How well do first-principles methods describe Cu4NiSi2S7 (C2)?

Volume: expt.: 17.69 Å³/atom (diffraction) | calculated: PET-OMat-S (machine-learned potential) 17.62 Å³/atom; PBE 17.71 Å³/atom; r2SCAN 17.33 Å³/atom; PBEsol 16.98 Å³/atom